Simulation summary

With DFT-PBEsol, we obtain for beta′-TaRu (+2% biaxial strain in the (001) plane) a DOS within ~0.2 eV of EF of 1.134 states/eV per atom and an average Fermi velocity of 4.251 10⁵ m/s.

Calculations on 2H-barium cobaltite with DFT-PBEsol yield a DOS within ~0.2 eV of EF of 0.469 states/eV per atom, a spin polarization ratio near the Fermi energy of -95.08 % and a largest single-site spin moment (m_max) of 0.791 μ_B. Experimentally, BaCoO3 (P63/mmc) has an ordered moment of 0.53 μB (hexagonal, chains of face-sharing CoO6 octahedra, for Co, neutron powder diffraction).

Calculations on α′-Ag3In (Pm-3m) (at 5 GPa) with DFT-PBEsol (remark: doubtful) yield a DOS within ~0.2 eV of EF of 0.281 states/eV per atom.

With DFT-r2SCAN, we obtain for cobalt aluminide (No. 164) a DOS within ~0.2 eV of EF of 0.570 states/eV per atom, a spin polarization ratio near the Fermi energy of -49.07 % and a largest single-site spin moment (m_max) of 2.029 μ_B.

With RPBE+SOC, we obtain for CaF2-type cobalt disilicide a DOS within ~0.2 eV of EF of 0.344 states/eV per atom and an average Fermi velocity of 7.453 10⁵ m/s.

Calculations on a sheet of Ta3Se4S2 with DFT (LDA) yield a DOS within ~0.2 eV of EF of 0.519 states/eV per atom.

Calculations on silver copper germanide (AgCu2Ge) (No. 6) (-3% uniaxial strain along [010]) with DFT-r2SCAN yield a DOS within ~0.2 eV of EF of 0.256 states/eV per atom and a uniaxial stress σ (positive in tension) of -2.155 GPa.

Calculations on hafnium tantalum oxide (HfTaO4) (No. 115) with DFT-PBEsol yield a DOS within ~0.2 eV of EF of 0.673 states/eV per atom.